compound  symmetry  case  method  remark  largest atomic spin magnetic moment [μB]  measured
Cl4Li2Mn  No. 69  +1.5% equibiaxial strain in (001)  PBEsol  -  4.544  -
Mn2S3  No. 167  -  LDA  not the ground state  2.056  -
CaCrKO3  No. 64  -  PBE+U  -  2.820  -
ReS4Sn  No. 74  -  HSE06  -  0.681  -
CsF5MnPd  No. 74  -  PBE+U  -  4.640  -
B24EuGd3  No. 123  -  PBE+U  -  6.890  -
Ni2SiO4  Fd-3m  spins ferromagnetic  PBEsol+U  -  1.784  Ni2SiO4 (Pnma): ordered moment = 2.03 μB (for Ni, 2 K, neutron powder diffraction)
Gd2Ru3Sn9  Cmcm  -  PBE+U  -  6.990  -